Calculated properties

D024 TiNi<sub>3</sub>; DFT-r2SCAN; bulk modulus 214 GPa
OsGa<sub>2</sub> in #139; r2SCAN+rVV10; bulk modulus 211 GPa
ordered TaMo<sub>2</sub>Ga<sub>0.75</sub>Al<sub>0.25</sub>B<sub>4</sub> in #47; DFT-r2SCAN; bulk modulus 271 GPa
Na<sub>2</sub>CuCoF<sub>7</sub> in #15; r2SCAN+U; bulk modulus 64 GPa
Co11Pt4Ge in I4/mmm; DFT-r2SCAN; bulk modulus 211 GPa
CaCd<sub>7</sub>Al<sub>4</sub>As<sub>4</sub>S<sub>8</sub> in #160; r2SCAN+rVV10; bulk modulus 65 GPa
Fe<sub>3</sub>Co<sub>2</sub>Rh<sub>3</sub> in #65; DFT-r2SCAN; bulk modulus 204 GPa
boron subphosphide in #53; DFT-r2SCAN; bulk modulus 172 GPa [measured: B6P (rhombohedral, alpha-boron related, R-3m): bulk modulus = 192 GPa (powder, 300 K, synchrotron X-ray diffraction in diamond anvil cell)]